{"formula": "intermetallic Ru₂Ir₂Co", "sg": "Immm, orthorhombic", "xc": "r²SCAN", "electronic DOS in a window of about ±0.4 eV centered on the Fermi energy [states/eV per atom]": 0.978, "spin polarisation near the Fermi level [%]": -8.99, "maximum spin magnetic moment on a single atom [μ_B]": 1.565}
{"formula": "Au2C3SeS2", "sg": "P-1", "xc": "SOGGA", "remark": "doubtful: it includes the strain energy of another functional's geometry", "ΔH_mix relative to Au₂C₃S₃ (P-1) and Au₂C₃Se₃ (P-1) [meV per atom]": 0.796}
{"formula": "In2Ga2Se3Te", "sg": "Cm", "case": "neutral Te-on-Se antisite (site 2 of 3), 48-atom cell, from the pure elements", "xc": "r²SCAN", "remark": "doubtful: it includes the strain energy of another functional's geometry", "E_form [eV]": 0.68}
{"formula": "intermetallic Pt₅Cu₇", "sg": "P3m1, trigonal", "xc": "r2SCAN+SOC", "formation energy [eV atom⁻¹]": -0.10}
{"formula": "ordered Mg₀.₅Zn₀.₅S", "sg": "P-4m2, tetragonal", "case": "Ga-for-Mg substitution, 1 out of 8", "xc": "LDA", "remark": "doubtful: it includes the strain energy of another functional's geometry", "substitution energy E_sub [eV]": 2.60}
{"formula": "Rb₂GeCl₄Br₂", "sg": "I4/mmm, tetragonal", "xc": "PBEsol0", "remark": "doubtful", "theoretical widest band gap in the vicinity of the Fermi level [eV]": 3.282}
{"formula": "strontium tellurite", "sg": "P2₁/c, monoclinic", "xc": "HSE06", "theoretical widest band gap in the vicinity of the Fermi level [eV]": 5.101, "theoretical E_gap (HOMO-LUMO) [eV]": 5.101}
{"formula": "intermetallic Mg₂AuZn₃", "sg": "R-3m, rhombohedral", "case": "Pb-for-Mg substitution, 12.5% Pb doping", "xc": "r²SCAN", "a-axis length [angstrom]": 5.216, "c lattice constant [angstrom]": 13.02, "average distance from the dopant site to its 16 nearest neighbors [angstrom]": 3.189, "change in cell volume per atom [%]": 3.045}
{"formula": "CuAl2O4", "sg": "I41/amd", "case": "Au substituting for Cu, 1 in 4", "xc": "PBEsol", "electronic DOS in a window of about ±0.4 eV centered on the Fermi energy [states/eV per atom]": 0.506, "spin polarisation near the Fermi level [%]": -51.61, "total magnetic moment per cell [μ_B]": 3.823, "maximum spin magnetic moment on a single atom [μ_B]": 0.645}
{"formula": "Mg4Pt4ZnIn3", "sg": "P-43m", "xc": "HISS", "remark": "doubtful", "ΔH_mix relative to MgPtIn (F-43m) and MgPtZn (F-43m) [meV per atom]": 11.54}
{"formula": "LaScNi2Si2", "case": "(11-20) film, about 8 Å thick (on the ordered crystal's own axes)", "xc": "r²SCAN", "theoretical E_gap [eV]": 0.00}
{"formula": "titanium molybdenum carbide TiMoC", "sg": "R3m, rhombohedral", "case": "N-for-C substitution (site 2 of 2), 1 out of 8", "xc": "WC", "electronic DOS in a window of about ±0.4 eV centered on the Fermi energy [states/eV per atom]": 0.732}
{"formula": "intermetallic Au₃Ag(11-20) surface", "sg": "P-6m2, hexagonal", "case": "slab thickness = 7.1 Å", "xc": "r²SCAN", "γ_surf [J/m²]": 1.07}
{"formula": "Ta5Mo4Fe", "sg": "P4/mmm", "case": "neutral Mo vacancy (14-fold site), 40-atom cell", "xc": "PBEsol", "electronic DOS in a window of about ±0.4 eV centered on the Fermi energy [states/eV per atom]": 0.744, "spin polarisation near the Fermi level [%]": 4.62, "total magnetic moment per cell [μ_B]": 2.475, "maximum spin magnetic moment on a single atom [μ_B]": 1.065}
{"formula": "intermetallic TiNiCu₂(001) surface", "sg": "P4/nmm, tetragonal", "case": "slab thickness = 10.4 Å", "xc": "r²SCAN", "work function [eV]": 4.75}
{"formula": "AlGa₂AsP₂", "sg": "C222₁, orthorhombic", "xc": "r²SCAN", "maximum zone-centre phonon frequency ω_max of the modelled cell [cm-1]": 438.3, "ΔH_mix relative to Ga₂AlP₃ (I-4m2) and Ga₂AlAs₃ (I-4m2) [meV per atom]": 7.516}
{"formula": "Nb3Mo13", "sg": "Pm-3m", "case": "Re substituting for Mo (site 3 of 4), 1 in 26", "xc": "HSE06", "substitution energy E_sub [eV]": -0.23}
{"formula": "intermetallic YTi₂Co₂", "sg": "I4/mmm, tetragonal", "xc": "PBEsol", "theoretical E_gap [eV]": 0.00}
{"formula": "gallium nickel antimonide Ga₇NiSb₈", "sg": "P-4m2, tetragonal", "case": "two widely spaced dopants", "xc": "PET-OMat-S+D3(BJ) (machine-learned potential)", "binding energy E_b of the defect pair (negative for attraction) [eV]": 0.060}
{"formula": "ordered Sn₀.₅Ge₀.₂₅Si₀.₂₅", "sg": "Pm, monoclinic", "case": "neutral Sn interstitial, 24-atom supercell, referenced to the pure elements", "xc": "PET-OMat-S (machine-learned potential)", "E_form [eV]": 1.84}
{"formula": "Al₂Ga₃As₃Sb₂", "sg": "Cm, monoclinic", "case": "Si-for-As substitution (next to 1 Al and 3 Ga), 1 out of 9", "xc": "HSE06", "theoretical widest band gap in the vicinity of the Fermi level [eV]": 1.329, "theoretical E_gap (HOMO-LUMO) [eV]": 0.000}
{"formula": "Cd5S3SeTe", "sg": "Imm2", "case": "(010) surface, 8.5 Å film", "xc": "r²SCAN", "conduction band minimum below the vacuum level [eV]": 4.13}
{"formula": "Ta2Te3", "case": "Cl substituting for Te (site 2 of 3) in a sheet, 1 in 18", "xc": "PET-OMat-S (machine-learned potential)", "substitution energy E_sub [eV]": -1.12}
{"formula": "zirconium copper antimonide Zr₅CuSb₃", "sg": "P6₃/mcm, hexagonal", "xc": "optPBE-vdW", "electronic DOS in a window of about ±0.4 eV centered on the Fermi energy [states/eV per atom]": 0.617}
{"formula": "Y2TeS", "sg": "P63/mmc", "case": "neutral Te interstitial, 32-atom cell, from the pure elements", "xc": "HSE06", "remark": "doubtful: it includes the strain energy of another functional's geometry", "E_form [eV]": 3.35}
{"formula": "cesium aluminum telluride CsAlTe₂", "sg": "I4/mcm, tetragonal", "case": "(100) face, slab thickness = 13.5 Å", "xc": "vdW-DF3-opt2", "remark": "doubtful: it includes the strain energy of another functional's geometry", "γ_surf [J/m²]": 0.28}
{"formula": "scandium iridium boride Sc₂Ir₆B", "sg": "Fm-3m, cubic", "case": "Ti-for-Sc substitution, 1 out of 8", "xc": "PBEsol", "electronic DOS in a window of about ±0.4 eV centered on the Fermi energy [states/eV per atom]": 0.429}
{"formula": "Zr2MoAu", "sg": "P4/mmm", "case": "neutral Mo-on-Zr antisite, 32-atom cell, from the pure elements", "xc": "r²SCAN", "E_form [eV]": 1.20}
{"formula": "lead hafnium oxide", "sg": "C2/m, monoclinic", "xc": "PBEsol", "theoretical minimum direct band gap [eV]": 2.752, "experimental value": "PbHfO3 (perovskite, Pbam): band gap = 3.4 eV (optical measurement)"}
{"formula": "scandium nickel silicide ScNiSi₃", "sg": "Cmmm, orthorhombic", "case": "(100) face, slab thickness = 3.8 Å", "xc": "PBEsol", "electronic DOS in a window of about ±0.2 eV centered on the Fermi energy [states/eV per atom]": 0.597}
{"formula": "intermetallic FePtNi", "case": "(100) film, ≈8-Å-thick layer with the outermost Fe substituted by Mn, indices in the ordered crystal's lattice basis", "xc": "HSE06", "work function [eV]": 4.47}
{"formula": "intermetallic CaIr₄Zn₈", "sg": "I4/mmm, tetragonal", "case": "neutral missing Zn atom (next to 1 Ca, 4 Ir and 5 Zn), 26-atom supercell, referenced to the pure elements", "xc": "r²SCAN", "E_form [eV]": 1.16}